First-principles data

## ordered PbS₀.₈₇₅Se₀.₁₂₅ (P2/m, #10), biaxial ε∥ = -0.75%, (001) plane
r²SCAN results
volume per atom: 26.8 Å^3/atom

## cesium hexachlorogermanate (Fm3̄m, #225), -2.25% (001) biaxial strain, out-of-plane dimension fixed
PBEsol results
average nearest-neighbor distance: 2.581 angstrom
shortest Cs nearest-neighbour distance: 3.535 angstrom
distance from cesium to the furthest atom in its first coordination sphere: 3.573 angstrom

## Zn3STe2 (C222), -1.2% biaxial strain in the (001) plane
MACE-MPA-0 (machine-learned potential) results
strain energy: 1.410 meV per atom
average in-plane stress (tensile positive): -0.716 GPa

## B2S2Te (I41md)
PBE results
average electron effective mass: 0.95 m0

## aluminum iodide, 2D form, strained +3% along both in-plane axes
PBE results
computed minimum direct band gap: 2.552 eV

## Ir2PtPdSi4 (Pm)
PBEsol results
N(E) within ~0.2 eV of EF: 0.151 states/eV per atom

## Cu₂PbPAs (P4mm, #99)
PBE results
computed VBM–CBM gap: 0.00 eV

## MnTiO3 (R3c), at 4 GPa
TPSS results
maximum atom-resolved spin moment: 3.975 μ_B
experiment: MnTiO3 (R3c) at ambient pressure: ordered moment 3.9 μB (for Mn, at 2 K, by neutron diffraction)

## WC-type TaC (P-6m2)
PBEsol results
formation energy: -0.25 eV atom⁻¹
experiment: TaC (NaCl-type, Fm-3m): formation enthalpy -140 kJ/mol

## ScTaAlAs (Pmmn)
r²SCAN results
formation energy: -0.42 eV atom⁻¹

## Zn₂Sn₃O₈ (P6₃mc, #186), biaxial ε∥ = -2%, (0001) plane
HSE06@PBE results
computed VBM–CBM gap: 3.41 eV

## potassium zirconate (Pnma, #62), sheared by +2.25% between the [001] and [010] axes
LDA results
computed VBM–CBM gap: 3.62 eV

## 3C-silicon carbide (F4̄3m, #216)
vdW-DF-cx results
longitudinal acoustic velocity (polycrystalline average): 12.21 km s⁻¹
vt (polycrystal): 7.743 km s⁻¹
θD from the mean sound velocity: 1155 K
experiment: longitudinal speed of sound 11.2 km/s (cubic), Debye temperature 1200 K (3C, quoted as acoustic-phonon Debye temperature, approximate); SiC (phase not stated): transverse speed of sound 7.3 km/s

## Ta3RuC2 (P63/mmc)
AM05 results
volume per atom: 12.7 Å^3/atom

## ordered Rb₀.₅K₀.₅O₄Br (R3m, #160)
PBE+D3(BJ) results
average electron effective mass: 0.63 m0

## NiBi₂SnO₆ (R3, #146)
PBEsol results
computed VBM–CBM gap: 0.83 eV

## ZrTi3Si4 (P21/m)
PET-MAD-S 1.6 (machine-learned potential) results
volume per atom: 15.6 Å^3/atom

## Mn₃InC (Pm3̄m, #221), in the ferromagnetic phase
r²SCAN results
remark: doubtful: it includes the strain energy of another functional's geometry
formation energy: 0.00 eV atom⁻¹

## ordered Cd₀.₅Zn₀.₅Te (R3m, #160), biaxial ε∥ = -2.25%, (0001) plane
MACE-MPA-0 (machine-learned potential) results
volume per atom: 32.2 Å^3/atom

## Nb₂Cr₂CN (P4mm, #99), -4.5% uniaxial strain parallel to [100]
r²SCAN results
N(E) within ~0.2 eV of EF: 0.365 states/eV per atom
strain energy: 35.83 meV per atom
σ_uniaxial (tensile > 0): -23.41 GPa

## germanium nitride (I4̄3d, #220)
LDA results
computed minimum direct band gap: 1.625 eV

## ordered K₁.₅Li₁.₅Bi (P6̄m2, #187)
r²SCAN results
formation energy: -0.40 eV atom⁻¹

## beta-silicon nitride, +2.4% uniaxial strain parallel to [11̄00]
HSE06@PBE results
computed minimum direct band gap: 5.992 eV
experiment: unstrained Si3N4 (cubic spinel, Fd-3m): band gap 4.8 eV (powder, soft X-ray absorption and emission spectroscopy)

## VS (Cmcm)
PBE+D3(BJ)-ATM results
computed VBM–CBM gap: 0.00 eV

## GeSi₂N₄ (P2₁/m, #11), -0.5% uniaxial strain parallel to [001]
PBE results
distance from nitrogen to the furthest atom in its first coordination sphere: 1.865 angstrom
⟨ε⊥⟩: 0.142 %

## ordered Mg₀.₅Zn₀.₅O (P4/mmm, #123), biaxial ε∥ = -1.5%, (100) plane
revPBE+D3(BJ) results
computed minimum direct band gap: 2.961 eV
experiment: Mg0.5Zn0.5O (alloy, P63mc): band gap 4.5 eV (film)

## face-centered cubic rhodium
WC results
Fermi-level density of states: 1.314 states/eV per atom
⟨vF⟩: 6.033 10⁵ m/s

## cubic calcium titanate
revTPSS results
average electron effective mass: 0.55 m0

## Hf₃NbAlSi₃ (Pm, #6)
PET-OMAD-S (machine-learned potential) results
formation energy: -0.74 eV atom⁻¹

## cubic hafnium oxide (Fm3̄m, #225)
PBEsol0 results
computed VBM–CBM gap: 5.98 eV
experiment: HfO2 (amorphous): band gap 5.7 eV (electron energy loss spectroscopy)

## W2SSe2Te (P3m1)
r²SCAN results
remark: doubtful: it includes the strain energy of another functional's geometry
formation energy: -0.50 eV atom⁻¹

## ZrAsBr, 2D form
HSE06 results
remark: doubtful
electron affinity χ: 4.18 eV